Simulation summary

TaCuAg₂S₄ (Pmn2₁, No. 31) was studied in HSE, where its computed direct band gap equals 2.36 eV. Ag₁₀CaK (P6/mmm, No. 191) was studied in r²SCAN, where its density equals 7.54 g/cm^3, its energy of cohesion equals 2.71 eV/atom and its DOS(EF) equals 0.309 per eV per atom. Within HSE, ordered Zr₀.₅Ti₀.₅O₂ (P2₁2₁2, No. 18) is found to have a net magnetic moment μ of 0.00 μB/atom. Within r²SCAN+rVV10, the (010) surface of AgCd2GaSe2S2 (Cm) is found to have a valence band maximum below the vacuum level of 5.82 eV. Within r²SCAN+rVV10, Cd₄SbPBr₂ (Pc, No. 7) is found to have a density of 5.03 g/cm^3, a signed distance to the hull of all other phases (positive above) of 66 meV per atom and an energy of cohesion of 2.23 eV/atom. Within r²SCAN, RuMoB₄ (Pmmn, No. 59) (spin-orbit: if heavy) is found to have a r2SCAN resistivity of a square wire of width 8 nm at 300 K, including any spin-orbit correction of 10.9 μΩ·cm. Within r²SCAN, WTiO₅ (P2₁/c, No. 14) is found to have a rigidity modulus of 74 GPa and an elastic modulus of 185 GPa. PbInCa₂(111) (Fm3̄m, No. 225) was studied in r²SCAN, where its workfunction equals 3.46 eV. K₆NaCaScC₆N₁₂ (R3m, No. 160) (temperature: 300) was studied in Boltzmann equation in the hybrid HSE06, where its HSE06 lattice thermal conductivity κ_lat at 300 K, averaged over x, y and z equals 0.89 W/m·K, its smallest eigenvalue of κ_lat (HSE06, phonon BTE, T = 300 K) equals 0.67 W/m·K, its ratio of maximum to minimum directional lattice thermal conductivity at 300 K from the Boltzmann transport equation with HSE06 equals 1.48, its HSE06-BTE average phonon linewidth normalized by frequency at 300 K equals 7.92 % and its off-diagonal share of the lattice thermal conductivity at 300 K in an HSE06 BTE calculation equals 58.41 %. ilmenite-type magnesium metagermanate (R3̄, No. 148) was studied in HSE, where its computed direct band gap equals 6.08 eV and its computed band gap with SOC equals 5.94 eV. Experiment gives MgGeO3 (Pbca) an optical gap of 5.68 eV (polycrystal, 295 K, diffuse reflectance). ZnS (P63/mmc) was studied in HSE, where its net magnetic moment μ equals 0.00 μB/atom. Al₆ZrY (P4/mmm, No. 123) (spin-orbit: if heavy) was studied in r²SCAN, where its ρph(300 K) along the best-conducting direction (r2SCAN, SOC-corrected where applicable) equals 11.10 μΩ·cm, its ρ_max/ρ_min over directions (r2SCAN, SOC-corrected where applicable) equals 1.02, its Ziman resistivity ρe-ph at T = 77 K (r²SCAN plus SOC correction, if any) equals 1.15 μΩ·cm, its temperature coefficient of the phonon-limited resistivity at 300 K (r2SCAN, with any spin-orbit correction) equals 0.388 % per K, its r2SCAN Drude scattering time τ of electrons at 300 K, including any SOC correction equals 13.6 fs and its ωp (r2SCAN + SOC correction, if any) equals 5.68 eV.